Calculated properties

Compound, Symmetry, System, lab value, Theory, Remark, Result
nickel hexacyanoplatinate, Fm-3m, -, -, r2SCAN+rVV10, -, energy of formation 0.35 eV/atom
LiAsF4, C2, -, -, HSE06, -, calculated band gap 6.57 eV
lanthanum fluoride, Pnma, -, -, PBE, -, net moment 0.00 μB/atom
intermetallic Li2MnNi4Ga3, R3m, -, -, r²SCAN, -, largest atomic moment 3.60 μB; magnetisation 0.47 T; size of the spin polarisation at Fermi level 0.0 %; lead of parallel spins over the best other order 10 meV per magnetic atom
sodium iron palladium fluoride (NaFePdF6), P312, transition: Néel, -, "r2SCAN+U fit to orders, Monte Carlo", -, Néel temperature by the fit to orders 13 K
yttrium iron hydride (YFe2H6), P4/nmm, -, -, r²SCAN, -, calculated band gap 0.00 eV
CsCl-type thallium chloride, -, start: r²SCAN, "band gap 3.25 eV (CsCl structure, 4.2 K, indirect, X6+ to R6-)", GW (G0W0@r2SCAN), -, calculated band gap 3.66 eV
sodium gallium tin oxide (Na4Ga2SnO7), P21, -, -, r2SCANh, -, calculated least direct gap 3.62 eV; calculated band gap with spin-orbit coupling 3.62 eV; density 3.93 g/cm³; energy above competing phases 96 meV/atom
BeFe4S5, P4/n, -, -, r2SCAN+rVV10, -, largest atomic moment 3.12 μB; magnetisation 0.00 T; lead of parallel spins over the best other order -218 meV per magnetic atom
Fe3(PO4)2, P21/c, -, "density 3.94 g/cm³ (sarcopside, calculated from X-ray cell)", r2SCAN+U, -, density 3.53 g/cm³; energy above competing phases 17 meV/atom
Na2Tl2SI2, I4/mmm, -, -, a fit to the RPA's screening (on r2SCAN's bands), -, inverse range of the screening 1.09 Å⁻¹
sodium copper arsenide (Na2CuAs), Cmcm, -, -, r²SCAN, -, density 3.70 g/cm³; energy above competing phases -30 meV/atom; cohesive energy 2.70 eV/atom
Cr2AsO6, P42/mnm, -, -, r²SCAN, -, calculated band gap 0.00 eV
erbium chloride, R32, -, -, HSE06, 4f levels left out, calculated band gap 5.74 eV
hexagonal CsNiF3, P63/mmc, -, -, PBE, -, density 4.41 g/cm³; energy above competing phases -45 meV/atom; cohesive energy 3.96 eV/atom
SmO(OH), P63mc, -, -, vdW-DF-cx, 4f moments left out, net moment 0.00 μB/atom
KAlTe2, P212121, -, -, HSEsol, -, calculated band gap 3.34 eV
CsLiSO4, P63, -, -, r²SCAN, -, energy of formation -2.05 eV/atom
potassium silver oxide (KAgO), Cmme, -, "KAgO (tetragonal, I-4): density 4.01 g/cm³ (directly measured density)", vdW-DF3-opt2, -, density 4.54 g/cm³
I, Im-3m, -, I (Cmce): volume 42.63 Å³/atom (diffraction), PBE, -, volume 45.5 Å³/atom
K2Pd3S4, Fmmm, -, -, "a Pourbaix diagram (r2SCAN, with tabulated energies of ions and oxides)", -, "largest share of its atoms other than O and H that dissolve or leave as gas at pH 7 from −0.7 to 0.7 V 67 %; volume of the solids with oxygen that it turns into where it is least stable at pH 7 from −0.7 to 0.7 V, over its own 0.0; largest driving force to decompose in water at pH 7 from −0.7 to 0.7 V 1.43 eV per atom"
silver zirconium telluride (Ag2ZrTe3), C2/m, -, -, HSE06, -, calculated band gap 0.89 eV
LuCoTeO6, P312, -, -, HSE06, -, calculated band gap 4.59 eV
manganese cobalt palladium nitride (MnCo2PdN), P4/mmm, -, -, PBE, -, density 8.58 g/cm³; energy above competing phases 34 meV/atom; cohesive energy 4.69 eV/atom; states at Fermi level 0.86 per eV per atom
NaSi2O4(OH), P1, -, -, DD-r2SCANH, -, calculated band gap 9.48 eV
intermetallic Ru2CuBe3, P-3m1, no spin, -, r²SCAN, -, density 7.94 g/cm³; cohesive energy 4.89 eV/atom; states at Fermi level 0.38 per eV per atom
Ca4SeS3, I-43m, -, -, r2SCAN+rVV10, -, volume 23.6 Å³/atom
vanadium(II) fluoride, I41/amd, -, -, r2SCAN+U, -, largest atomic moment 2.28 μB; magnetisation 0.00 T; lead of parallel spins over the best other order -21 meV per magnetic atom
sodium mercury fluoride (Na2HgF6), Fm-3m, -, -, r²SCAN, -, net moment 0.00 μB/atom
intermetallic CaIr4Ga4, I4/mmm, -, -, r²SCAN, -, bulk modulus 176 GPa
quaternary Heusler MnFeCoSi, -, -, "ordered moment 2.22 μB (polycrystal, for Mn, 295 K, XMCD sum rules), saturation moment per atom 1.025 μB (5 K, SQUID magnetometry)", PBE, -, largest atomic moment 2.55 μB; magnetisation 1.06 T; size of the spin polarisation at Fermi level 100 %; lead of parallel spins over the best other order 72 meV per magnetic atom
potassium platinum telluride (K2PtTe2), Immm, -, -, r²SCAN, -, density 5.37 g/cm³; energy above competing phases -45 meV/atom; cohesive energy 3.35 eV/atom